When tetragonal ordered PbSe0.5S0.5 (space group P4/mmm) is calculated with HSE06 (remark: doubtful: it includes the strain energy of another functional's geometry), the energy of mixing from PbS and PbSe in the Fm-3m structure is 12.40 meV/atom.
We ran rev-vdW-DF2 on the (001) surface plane of tetragonal platinum germanide (PtGe4) (space group P4/nbm) (9.7 Å film) and found that its surface energy is 0.6 J/m2.
We ran PBE on a neutral Si vacancy (VSi) (site 1 of 2) in trigonal HfMoSi2C4 (space group P3m1) (32-atom cell) and found that its density of states within about 0.4 eV of the Fermi level is 0.371 states/eV per atom.
As measured, InSe (layered, R3m) has an electron affinity of 4.45 eV (few layers). We ran LDA on a two-dimensional crystal of epsilon-InSe (3 layers) and found that its electron affinity is 5.1 eV.